Computed values

formula; space group; system; method; calculated band gap [eV]; observed
L12-ordered Fe3Pt; -; -; HSE06; 0.00; -
ScYPt2; P4/mmm; -; HSE06; 0.00; -
Au1 Ba1 Mg2 Si1; I4mm, No. 107; -; HSE06; 0.00; -
Al1 Si1 Te3; C2/m, No. 12; (001) biaxial strain, ε∥ = +1.5%, ε⊥ = 0; GW (G0W0@HSE06); 1.91; -
MgHg2Zn5Se8; P3m1; on the lattice of MgHg2Zn5S8; M06-2X; 4.21; -
Ga2 Te5; I4/m, No. 87; uniaxial [001] strain of -2.4%; HSE06; 1.66; Ga2 Te5 (I4/m): smallest direct gap 1.36 eV (film, optical absorption corrected for scattering)
Au2 Cu1 Pt3; P-3m1, No. 164; -; MN15-L; 0.00; -
Ti2GaN; R-3m; +1.5% shear strain between [1-100] and [0001]; HSE06; 0.00; -
Pt1 V1; P4/mmm, No. 123; uniaxial [001] strain of +2%; HSE06; 0.00; -
Hf1 Mo1 N2; P-6m2, No. 187; -; PBEsol+DMFT; 0.00; -
Ru2 Sc3 Tl1; P4/mmm, No. 123; -; r2SCAN+SOC; 0.00; -
Cu2 K2 S1 Se1; Amm2, No. 38; -; HISS+SOC; 2.96; -
TeS2; C2; +2.4% biaxial strain in the (100) plane; evGW0@PBEsol; 1.63; -
Ca2 Sc1 Se3; Immm, No. 71; constrained to the Ca2LaSe3 lattice; PBEsol; 0.00; -
Mo1 O4 Sn1; P213, No. 198; -1.5% isotropic strain within the (001) plane; r2SCAN+SOC; 3.10; -
K3AuSe2; R-3c; -; ωB97X; 7.23; -
zincblende GaN; F-43m, No. 216; under +1.5% shear between [110] and [001]; DD-r2SCANH+SOC; 3.42; unstrained GaN (zincblende, F-43m): band gap 3.28 eV (0 K)
CuV2O6; P-1; +1% uniaxial strain along [001]; HSE06; 3.52; -
In3Al3P5Bi; Cm; -; r2SCAN+D4; 0.77; -
Ca1 Ge4 Ir4 Sr1; Cmmm, No. 65; +1.5% isotropic strain within the (001) plane; PBEsol; 0.00; -
Ni1 Si2 Ti1; P4/nmm, No. 129; -; HSE06; 0.00; -
Ga2 Ni1 S4; C2/m, No. 12; uniaxial [010] strain of -4.5%; HSE06; 1.72; unstrained Ga2 Ni1 S4 (P-3m1): band gap 1.6 eV (0 K, indirect absorption edge against temperature)
fluorite CeO2; -; uniaxial [001] strain of +0.75%; HSE06; 3.48; unstrained CeO2 (cubic, Fm-3m): band gap 3.2 eV
chalcopyrite ZnSnAs2; -; -; M08-SO; 1.93; band gap 0.75 eV